First-principles data

| Formula | Space group | Case | Theory | Remark | Result | lab value |
|---|---|---|---|---|---|---|
| YZn (B₂) for Zn richness = 0.6 | - | - | GGA-PBE | - | average work function Φ_avg 3.33 eV; averaged surface stress 0.735 N/m | - |
| Heusler CuAuZn2 | Fm-3m | (110) surface | GGA-PBE | - | γ_surf 0.90 J/m^2 | - |
| ReWSiB | I4₁/amd | - | r²SCAN | - | atomic volume 11.8 Å³ per atom | - |
| (010)-oriented Ir₃AcB₂ surface | Cmcm | - | r²SCAN | - | γ_surf 1.27 J/m^2 | - |
| CaPbO3 | Pnma | element: O, temperature: 1200, vacancies: 2 | PET-MAD, by classical dynamics | - | log10 of the O tracer diffusion coefficient (or its upper bound) at 1200 K with 2% O vacancies, from MD with a universal interatomic potential -6.53 cm²/s; log10 partial ionic conductivity of oxygen at 1200 K with 2% of O sites unoccupied (MD with a universal ML force field, value or upper bound) -0.94 S/cm; O diffusion activation energy Ea (2% of O sites vacant, MD with a universal MLIP) 0.62 eV | - |
| HfO2: monoclinic HfO2 with 2 F and 1 N added, and 2 O removed, in charge state −1, structure d5bdb6 | - | - | Our DFT code (PBEsol) | - | relative energy (starting structure = 0) -1.03 eV | - |
| PtRuHo₂ | Immm | - | r²SCAN | - | atomic volume 19.7 Å³ per atom | - |
| Fe₂Sr₃O₅ | Immm | - | r²SCAN+U | - | crystal density 5.18 g cm⁻³; decomposition energy (negative if stable) 15 meV/atom | - |
| Ge₃Si₂Te₅ | Cm | - | r²SCAN+D4 | - | atomic volume 27.1 Å³ per atom | - |
| SnNiSc | F4̄3m | - | r²SCAN | - | magnetic moment 0.00 μ_B/atom | - |
| Gd₂O₂Se | P3̄m1 | - | r²SCAN | - | crystal density 7.83 g cm⁻³; decomposition energy (negative if stable) -105 meV/atom; cohesion energy 6.59 eV per atom | - |
| Sn₂Sr₃O₇ | I4/mmm | - | HSE | - | computed band gap 3.91 eV | - |
| ReNaN₂ | P6̄m2 | - | r²SCAN | - | crystal density 9.39 g cm⁻³; cohesion energy 5.03 eV per atom | - |
| BeTl₂Cl₄ | Pnma | - | r²SCAN | - | electronic contribution to the dielectric constant from r2SCAN 3.57 | - |
| niobium-doped WS₂ with a dopant concentration of 10^20.65 cm⁻³, grown at 1100 °C and anion share 0.7 | - | - | VASP (PBEsol with hybrid band edges) | - | log₁₀ of the hole density in cm⁻³ 20.65; acceptor ionization energy 0.186 eV; dopant chemical potential relative to saturation 0.148 eV | - |
| CrOBr | Pmmn | compare: mixture | PBE against the same mixture | - | PBE energy relative to the mixture of competing phases 60 meV/atom | - |
| (211̄)-oriented NbScO₄ surface | P2₁/c | - | r²SCAN | - | IP 6.98 eV | - |
| BeTa₂HfB₅ | C2 | - | r²SCAN | - | magnetic moment 0.00 μ_B/atom | - |
| Pb₂Rh | I4/mcm | - | r²SCAN | - | crystal density 12.92 g cm⁻³; cohesion energy 3.80 eV per atom; density of states at the Fermi energy 0.492 per eV per atom | - |
| B33 NiZr | - | - | r²SCAN | - | crystal density 7.52 g cm⁻³; decomposition energy (negative if stable) -68 meV/atom; cohesion energy 5.63 eV per atom; density of states at the Fermi energy 0.49 per eV per atom | cohesive energy 5.88 eV per atom (B33 (CrB type)) |
| TaOF3 | Cmcm | - | r²SCAN+rVV10 | - | area-normalized exfoliation energy 27.9 meV/Å^2 | - |
| MgGa2Se4 | I-4 | - | HSE | - | computed band gap 2.97 eV | band gap 2.96 eV (defect chalcopyrite-like, tetragonal, powder, 300 K, UV-Vis-NIR diffuse reflectance) |
| Al₄Te₃S₃ | Cm | - | r²SCAN+rVV10 | - | enthalpy of formation -0.88 eV per atom | - |
| Ga₅Co₂Pr | Immm | - | r²SCAN | - | atomic volume 16.6 Å³ per atom | - |
| NaPTeO5 | P-1 | - | r²SCAN | - | atomic volume 13.3 Å³ per atom | - |
| (311)-oriented TlTe surface | Fm3̄m | - | GGA-PBE | - | γ_surf 0.20 J/m^2 | - |
| RhSn4 | P3121 | (01-12) surface | r²SCAN | - | workfunction 4.33 eV | - |
| A15 V₃Si | Pm3̄n | - | r²SCAN | the magnetic order is undecided | largest atomic magnetic moment 0.18 Bohr magnetons; magnetization 0.17 T; magnitude of the spin polarisation P at the Fermi energy 32 %; FM stabilisation energy against the most favourable competing order 4 meV per magnetic atom | - |
| AgLi₃Te₂ | Pn3̄m | - | r²SCAN | - | magnetic moment 0.00 μ_B/atom | - |
| Pt2Bi3Sb | R-3 | (10-11) surface | RPBE | - | adsorption energy of atomic hydrogen at the GGA-RPBE level 0.06 eV; CO adsorption energy (RPBE) -0.60 eV; RPBE adsorption energy of H relative to that of CO 0.66 eV | - |
| CAN-structured SiO₂ molecular sieve under 3 bar at 480 K | - | unary SF₆ adsorption | Our DFT code (rVV10) | - | diffusion barrier 0.787 RT | - |
| Ta2Sb | P4/nmm | - | r²SCAN+rVV10 | - | enthalpy of formation -0.12 eV per atom | - |